Computed values

| Formula | Symmetry | Case | Functional | Remark | Result | experimental value |
|---|---|---|---|---|---|---|
| InGaS3 | I4/mcm | - | MACE-MPA-0 (machine-learned potential) | without LO-TO splitting | ω_max(Γ) 367 1/cm | - |
| Ge2Si5C5 | Cm | under 4.5 GPa | DFT-PBE | - | distance from germanium to the furthest atom in its first coordination sphere 2.292 Å; relative volume change -3.234 % | - |
| ordered Cd0.5Zn0.5Te | R3m | - | DFT-PBEsol | - | softest optical mode frequency at q = 0 (negative if unstable) 33.89 1/cm | - |
| NbSeTe | - | two-dimensional structure, biaxially strained in plane by -2% | MACE-MPA-0 (machine-learned potential) | - | strain energy per atom 8.934 meV/atom; mean in-plane stress (σxx + σyy)/2 (negative in compression) -1.980 N/m | - |
| Bi3AsO7 | P-1 | - | DFT-PBE | - | volume 15 Å^3/atom | - |
| InAl2As3 | C222 | -1.6% uniaxial strain along [010] | DFT (r2SCAN) | - | theoretical smallest valence-to-conduction band gap at the same k-point 1.671 eV | - |
| MnFe3 | P-6m2 | - | DFT-PBE | - | enthalpy of formation 0.1 eV/atom | - |
| PbSi7C8 | P3m1 | - | DFT (r2SCAN) | without LO-TO splitting | ω_max(Γ) 955 1/cm | - |
| InNa3O2 | Pmmm | - | revPBE | - | mean density of states in a window of roughly ±0.4 eV centred on EF 0.258 states/eV per atom | - |
| RbGeI3 | Pm-3m | same cell size and shape as CsGeI3 | DFT (r2SCAN) | - | theoretical smallest valence-to-conduction band gap at the same k-point 0.568 eV | - |
| SnGeSSe | Pmc21 | +1.5% uniaxial strain along [001], other dimensions held | DFT (LDA) | - | strain energy per atom 1.226 meV/atom; uniaxial stress σ (positive in tension) 1.137 GPa | - |
| HfZr2Se6 | - | sheet | DFT (LDA) | - | EA 5.4 eV | - |
| Fe3Co2Ni | P2/m | +1% biaxial strain in the (100) plane | DFT-PBE | - | distance from cobalt to the furthest atom in its first coordination sphere 2.959 Å; lattice strain perpendicular to the (100) planes -0.782 % | - |
| FeCoC2O6 | P-1 | - | PBE+U | - | theoretical lowest unoccupied minus highest occupied band energy on the Brillouin-zone sampling grid (can exceed the band gap, 0 if smaller than 0.1 eV) 2.76 eV | - |
| 8H-SiC | - | ε_biax = +1% in the (0001) plane | HSE06@PBE | - | theoretical smallest valence-to-conduction band gap at the same k-point 3.888 eV | unstrained SiC (cubic, F-43m): smallest direct gap = 6.0 eV (300 K) |
| hexagonal GaS | - | ε_biax = -1.6% in the (0001) plane | HSE06@PBE | - | theoretical smallest valence-to-conduction band gap at the same k-point 2.955 eV | unstrained GaS (P63/mmc): smallest direct gap = 2.92 eV (modulated reflectance at room temperature) |